Calculated properties

GGA-PBE gives orthorhombic cobalt nickel silicide (CoNiSi₂) (space group Pmc2₁) a heat of formation of -0.53 eV/atom.
PET-OMat-S (machine-learned potential) gives monoclinic ordered Ga₀.₂₅Al₀.₇₅P (space group Cc) a heat of formation of -0.58 eV/atom.
r2SCAN+rVV10 predicts that Mn2Nb2O7 (space group C2/m) (remark: not the ground state; doubtful: it includes the strain energy of another functional's geometry) has a heat of formation of -2.58 eV/atom.
revPBE gives tetragonal Hf1 O4 Si1 (space group P4/nbm) (remark: doubtful: it includes the strain energy of another functional's geometry) a heat of formation of -2.81 eV/atom. When Hf1 O4 Si1 (I41/amd) is measured, the formation enthalpy is -2050 kJ/mol, or -3.542 eV/atom (powder, 298 K, drop solution calorimetry).
PET-MAD-S 1.6+D3(BJ) (machine-learned potential) gives rhombohedral As1 Br1 Mg2 (space group R3m) a heat of formation of -0.97 eV/atom.
BLYP predicts that rhombohedral potassium tantalate (space group R-3) has a heat of formation of -2.87 eV/atom. As measured, KTaO3 (perovskite, Pm-3m) has a formation enthalpy of -1408 kJ/mol (powder, calorimetry).
PET-OMat-S (machine-learned potential) gives BiSbSeTe2 (space group C2/m) (remark: doubtful: it includes the strain energy of another functional's geometry) a heat of formation of -0.23 eV/atom.
GGA-PBEsol gives trigonal ordered Mg₀.₂₅Cd₀.₂₅Zn₀.₅S (space group P3m1) a heat of formation of -0.91 eV/atom.
r²SCAN gives monoclinic ordered W₀.₅Mo₀.₅GeSi (space group Cm) (remark: doubtful: it includes the strain energy of another functional's geometry) a heat of formation of -0.16 eV/atom.
GGA-PBEsol gives orthorhombic calcium magnesium hafnium germanide (CaMgHfGe₂) (space group Cmmm) a heat of formation of -0.53 eV/atom.
vdW-DF-C09 predicts that rhombohedral Ge2 N4 Si1 (space group R3m) has a heat of formation of -0.58 eV/atom.
GGA-PBE gives rhombohedral sodium lithium indium antimonide (Na₂Li₄InSb) (space group R-3m) (remark: doubtful: it includes the strain energy of another functional's geometry) a heat of formation of -0.36 eV/atom.